DFT results

hybrid DFT (HSE06) predicts that Na₅LiSi₂O₇ (No. 2) has a theoretical band gap of 5.50 eV.
DFT (PBE) predicts that K2ReN3 (Cmc21) has an E_form of -0.32 eV per atom.
DFT (PBE) predicts that K3ScV2O8 (P-3m1) has an E_form of -2.57 eV per atom.
r2SCAN+rVV10 gives magnesium oxalate (No. 14) a ρ of 2.70 g/cm3, an E_compound − E_competing phases of 96 meV per atom and a crystal binding energy relative to isolated atoms of 5.91 eV per atom.
hybrid DFT (HSE06) gives Mg₂OsN₄ (No. 122) a theoretical band gap of 1.80 eV.
DFT (r2SCAN) predicts that La2GeTe (P63/mmc) has a cell volume per atom of 33.5 Å^3/atom.
r2SCAN+rVV10 predicts that Rb2Tl8S5 (C2) has a K0 of 21 GPa.
hybrid DFT (HSE06) gives Lu₂HO₂F (No. 105) a theoretical lowest direct bandgap of 6.25 eV.
hybrid DFT (HSE06) gives Tl2AgI3 (R-3) a theoretical band gap of 3.08 eV.
r2SCAN+U predicts that Fe₃O₃(OH)₂ (No. 11) has a theoretical band gap of 0.85 eV.
r2SCAN+rVV10 gives Sr4SbI5 (Cmmm) a first-stage gravimetric iodine release capacity of 22.9 %.
r2SCAN+rVV10 predicts that tetragonal thallium indium ditelluride (No. 140) has a K0 of 27 GPa. Measurements on it find a bulk modulus of 19.4 GPa (tetragonal TlSe-type (B37), powder, high-pressure synchrotron XRD).